{"formula": "ZnCd2Se3", "sg": "Cc", "xc": "r2SCAN+rVV10", "ΔE_f [eV/atom]": -0.76}
{"formula": "PtNbGe", "sg": "Pnma", "xc": "DFT (r2SCAN)", "ΔE_f [eV/atom]": -0.58}
{"formula": "SiTeS", "sg": "P-1", "xc": "DFT (r2SCAN)", "bulk elastic modulus [GPa]": 10}
{"formula": "YBO2Se", "sg": "Cmc21", "xc": "hybrid DFT (HSE06)", "computed bandgap energy [eV]": 3.24, "expt.": "band gap 3.45 eV (optical)"}
{"formula": "Ti8C4N", "sg": "R-3m", "xc": "DFT (r2SCAN)", "λ_ep⟨(ħω)²⟩ in r²SCAN, including any correction for spin–orbit coupling [meV²]": 622, "ω_log (r2SCAN, with any SOC correction) [meV]": 39.7}
{"formula": "PdMgTe", "sg": "F-43m", "xc": "DFT (r2SCAN)", "volume [Å³ per atom]": 21.4}
{"formula": "orthorhombic TaBiO4", "xc": "DFT (r2SCAN)", "bulk elastic modulus [GPa]": 105}
{"formula": "quartz-type BPO4", "sg": "P3121", "xc": "DFT (r2SCAN)", "calculated density [g/cc]": 3.05, "E_hull (compound itself excluded from the hull) [meV/atom]": 27, "atomisation energy per atom [eV/atom]": 5.94, "expt.": "density 3.069 g/cm³ (quartz type, X-ray density)"}
{"formula": "monoclinic Lu2O3", "sg": "C2/m", "xc": "hybrid DFT (HSE06)", "volume [Å³ per atom]": 13.0, "expt.": "Lu2O3 (I213): volume 13.94 Å³/atom (diffraction)"}
{"formula": "Y11Tm5O24", "sg": "P1", "xc": "DD-r2SCANH", "remark": "4f levels left out", "DD-r²SCANH direct–fundamental gap difference E_g,dir − E_g [eV]": 0.03}
{"formula": "Y5Zr3N8", "sg": "R-3m", "case": "(01-12) surface", "xc": "DFT (r2SCAN)", "specific surface energy [J m-2]": 1.32}
{"formula": "Ta4Sr3O12", "sg": "Im-3", "xc": "Boltzmann equation in r2SCAN", "remark": "without scattering by electrons; metallic, and in good metals electrons carry most of the heat; the lattice part leaves out scattering by electrons, so may be too high", "electronic thermal conductivity at room temperature from the Wiedemann–Franz law (r2SCAN) [W/m·K]": 52.00, "anisotropy factor κ_lat(max)/κ_lat(min) at room temperature from the BTE with the r2SCAN meta-GGA": 1.00, "smallest principal value of the lattice thermal conductivity tensor at room temperature from the Boltzmann transport equation with r²SCAN [W/m·K]": 6.53, "orientationally averaged κ_lat at room temperature from r2SCAN [W/m·K]": 6.53}
{"formula": "Ti2N", "sg": "Fd-3m", "xc": "DFT (r2SCAN)", "computed bandgap energy [eV]": 0.00}
{"formula": "Ti3SiC2", "sg": "P63/mmc", "xc": "r2SCAN, quasi-harmonic to first order", "r²SCAN orientation-averaged coefficient of linear thermal expansion at room temperature [ppm/K]": 7.06, "average linear thermal expansion coefficient from 300 to 1000 K calculated with r2SCAN [ppm/K]": 8.4, "mode-averaged Grüneisen parameter at room temperature calculated with the r²SCAN functional": 1.55, "r2SCAN thermal pressure coefficient at room temperature [MPa/K]": 3.99, "expt.": "linear thermal expansion coefficient 9.1 10⁻⁶/K (polycrystal, 298 to 1273 K, dilatometry)"}
{"formula": "ordered ZnSe0.8S0.2", "sg": "R3m", "xc": "AMSET without the carriers' screening of phonons (r2SCAN's bands fitted to HSE06's, with spin-orbit coupling)", "hole mobility at 600 K (AMSET) [cm² V⁻¹ s⁻¹]": 14, "AMSET power factor S²σ at optimal hole doping at 600 K [μW/(cm K²)]": 6.7, "thermoelectric power from AMSET for 10¹⁹ holes/cm³ at 600 K [uV/K]": 351, "dimensionless figure of merit at 600 K, optimized over hole concentration, for an assumed phonon thermal conductivity": 0.24, "μ_h (AMSET, 600 K, second-best axis) [cm² V⁻¹ s⁻¹]": 20, "polar optical phonon scattering rate of holes in the pure crystal at 600 K [per ps]": 138.3}
{"formula": "FeTiTe", "sg": "F-43m", "xc": "DFT (r2SCAN)", "mean linear thermal expansion coefficient at room temperature within the full quasi-harmonic approximation (r2SCAN) [ppm/K]": 8.5, "fraction of the positive contribution to thermal expansion canceled by modes with negative Grüneisen parameters at room temperature (r2SCAN) [%]": 0.00}